Calculated properties

According to r2SCAN+rVV10, SrYTe$_2$ [P4/mmm] has an average volume per atom of 32.2 Å³ per atom.
At the r2SCAN+U level, Mg$_2$MnTaO$_6$ [P1] shows an average volume per atom of 10.6 Å³ per atom.
According to r2SCAN+rVV10, ScSe2S [Cmcm] has an average volume per atom of 20.1 Å³ per atom.
Measurements on K3CeP2S8 (P21/c) find a volume of 26.32 Å³/atom (diffraction). At the r2SCAN+rVV10 level, K$_3$CeP$_2$S$_8$ [P2$_1$/c] shows an average volume per atom of 25.7 Å³ per atom.
At the r2SCAN level, V$_2$RhPtH [P4/mmm] shows an average volume per atom of 11.4 Å³ per atom.
According to r2SCAN+rVV10, C$_{15}$H$_{13}$N$_3$O$_5$ [P$\bar{1}$] has an average volume per atom of 9.1 Å³ per atom.
At the r2SCAN level, Pd$_2$CuGa$_6$ [P$\bar{3}$m1] shows an average volume per atom of 16.8 Å³ per atom.
As measured, La3Al2I2 (C2/m) has a volume of 32.04 Å³/atom (diffraction). At the r2SCAN+rVV10 level, La$_3$Al$_2$I$_2$ [C2/m] shows an average volume per atom of 32.5 Å³ per atom.
According to r2SCAN+U, KLiCeBr$_5$ [C2/c] has an average volume per atom of 36.2 Å³ per atom.
According to r2SCAN, Fe$_6$Rh$_5$Ir [Immm] has an average volume per atom of 13.4 Å³ per atom.
According to r2SCAN, ZrTi$_3$ [Pmmn] has an average volume per atom of 18.9 Å³ per atom.
At the r2SCAN level, Ca2Ag3Sn2 [C2/m] shows an average volume per atom of 24.0 Å³ per atom.
At the r2SCAN+rVV10 level, Rb$_3$CeTh$_2$Se$_6$ [C2/m] shows an average volume per atom of 31.9 Å³ per atom.
At the r2SCAN level, TlMnIn$_4$S$_8$ [R3m] shows an average volume per atom of 23.6 Å³ per atom.
At the r2SCAN level, NbPt4Zn3 [P4/mmm] shows an average volume per atom of 14.7 Å³ per atom.
At the r2SCAN+rVV10 level, DyTmAg2Te4 [Cmm2] shows an average volume per atom of 28.7 Å³ per atom.
According to r2SCAN+U, denningite-type CuMnTe$_4$O$_{10}$ has an average volume per atom of 15.4 Å³ per atom.
According to r2SCAN, WIrZn [P4/nmm] has an average volume per atom of 14.5 Å³ per atom.
According to r2SCAN, NbCo$_4$Zn [F$\bar{4}$3m] has an average volume per atom of 12.4 Å³ per atom.
According to r2SCAN, Zr$_4$FeCoAs$_2$ [Pm] has an average volume per atom of 17.9 Å³ per atom.
According to r2SCAN, CaMg$_2$In$_8$ [C2/m] has an average volume per atom of 24.9 Å³ per atom.
In the lab, C8H5NO6 (C2/c) shows a volume of 10.83 Å³/atom (150 K, diffraction). According to r2SCAN+rVV10, C$_8$H$_5$NO$_6$ [C2/c] has an average volume per atom of 10.4 Å³ per atom.
According to r2SCAN, BaFe4B4 [P42/n] has an average volume per atom of 11.7 Å³ per atom.
At the r2SCAN level, MgNi$_6$Ga$_6$ [Immm] shows an average volume per atom of 13.0 Å³ per atom.